First-principles data

Within r²SCAN, tetragonal Sr5Sn2Ge (space group P4/mbm) is found to have a ΔH_f of -0.74 eV/atom.
Within HSE, Cs2LiYF6 (space group Fm-3m) is found to have a calculated E_g^dir of 9.65 eV.
Within HSE, BiVTcO6 (space group P1) is found to have a net magnetic moment μ of 0.33 μB/atom.
trigonal Sn(OH)Br (space group P3) was studied in r2SCAN+rVV10, where its ΔH_f equals -1.03 eV/atom.
Within r²SCAN, monoclinic YMo2N5 (space group C2/c) is found to have a volume per atom of 16.5 Å3/atom.
monoclinic tungsten dinitride (WN2) (space group P21/c) (ISPIN = 1) was studied in r²SCAN, where its volume per atom equals 10.2 Å3/atom. When WN2 (R-3m) is measured, the volume is 13.18 Å³/atom (diffraction).
Within r2SCAN+rVV10, Bi2NiSiS6 (space group I4/mcm) is found to have a calculated energy gap of 0.00 eV.
rhombohedral AlGe4 (space group R-3m) was studied in r²SCAN, where its volumetric mass density equals 4.71 g/cm³, its decomposition energy (negative if stable) equals 244 meV/atom, its cohesive energy (E_coh) equals 3.58 eV/atom and its total DOS at the Fermi energy equals 0.35 per eV per atom.
orthorhombic Cu5Si3 (space group Cmcm) was studied in r²SCAN, where its net magnetic moment μ equals 0.00 μB/atom.
Within r²SCAN, tetragonal V4MnFe3 (space group P4/mmm) is found to have a volume per atom of 12.4 Å3/atom.
Within r²SCAN, orthorhombic Cu5NiAl6Se10S2 (space group Pmm2) (remark: the magnetic order is undecided) is found to have a net magnetic moment μ of 0.04 μB/atom.
orthorhombic iron oxychloride (FeOCl) (space group Pca21) was studied in r2SCAN+U, where its incompressibility equals 12 GPa. When FeOCl (FeOCl type, Pmmn) is measured, the bulk modulus is 45 GPa (6 K, XRD equation of state).
Within r²SCAN, KCrVOS2 (space group Imma) is found to have an incompressibility of 60 GPa.
Within r2SCAN+U+rVV10, rhombohedral Bi2CoSnO6 (space group R-3m) is found to have a net magnetic moment μ of 0.00 μB/atom.
Within r²SCAN, Sr2LaO3 (space group P-6m2) is found to have a ΔH_f of -2.91 eV/atom.
Within OFR2, FeCo3 (space group P-6m2) is found to have a volume per atom of 10.7 Å3/atom.
Fe2AlB2 (space group Cmmm) was studied in GGA-PBEsol (remark: the magnetic order is undecided), where its net magnetic moment μ equals 0.47 μB/atom. In experiments on it, the saturation moment per atom is 0.5 μB (orthorhombic AlFe2B2 type, powder, SQUID magnetometry).
Within r²SCAN, cubic TiW2Al (space group Fm-3m) is found to have a volumetric mass density of 11.87 g/cm³, a decomposition energy (negative if stable) of 462 meV/atom, a cohesive energy (E_coh) of 5.82 eV/atom and a total DOS at the Fermi energy of 1.45 per eV per atom.
orthorhombic MnFe2In3O9 (space group Cmcm) was studied in r2SCAN+U, where its volumetric mass density equals 6.16 g/cm³ and its decomposition energy (negative if stable) equals 3 meV/atom.
A (0001)-oriented surface of trigonal BaBi2O6 (space group P-31m) was studied in r²SCAN (remark: perhaps lowered by a distortion), where its surface formation energy equals 1.48 J/m2.
triclinic MnRuF5 (space group P-1) was studied in r2SCAN+U, where its volume per atom equals 13.6 Å3/atom.
ZnTe (space group R3m) (light: 520, lifetime: 1, gap: HSE06, bands: semilocal) was studied in a photovoltaic cell's simulation (drift-diffusion, with HSE06's gap and AMSET on r2SCAN's bands), where its η_PV (520 nm laser illumination) equals 61.6 %, its short-circuit current per unit incident power under 520 nm laser illumination equals 408 mA/W and its FF under 520 nm laser irradiation equals 86 %.
Within r²SCAN, triclinic ScHf3N5 (space group P-1) is found to have a volumetric mass density of 9.40 g/cm³ and a cohesive energy (E_coh) of 7.17 eV/atom.
Within r²SCAN, tetragonal molybdenum iron boride (Mo2FeB2) (space group P4/mbm) is found to have an incompressibility of 288 GPa.
monoclinic CsLi3TiS4 (space group P21/m) was studied in HSEsol, where its calculated energy gap equals 3.43 eV.
orthorhombic Cr3SiTe4 (space group Cmmm) (ISPIN = 1) was studied in r²SCAN, where its volume per atom equals 26.4 Å3/atom.
Within r2SCAN+U, monoclinic Y3MnO6 (space group P2/c) is found to have a ΔH_f of -3.45 eV/atom.
Within r2SCAN+rVV10, monoclinic In3P2 (space group Cm) is found to have a ΔH_f of -0.25 eV/atom.
Within r2SCAN+rVV10, tetragonal Cs2HgS2 (space group I4/mmm) is found to have a volume per atom of 41.8 Å3/atom.
Within r²SCAN, triclinic SrAu5Al2As (space group P1) is found to have a volume per atom of 19.7 Å3/atom.
orthorhombic Hg2W9O27 (space group Cmc21) was studied in HSE, where its volume per atom equals 14.4 Å3/atom.
Within r²SCAN, monoclinic IrCuSi2 (space group P21) is found to have a net magnetic moment μ of 0.00 μB/atom.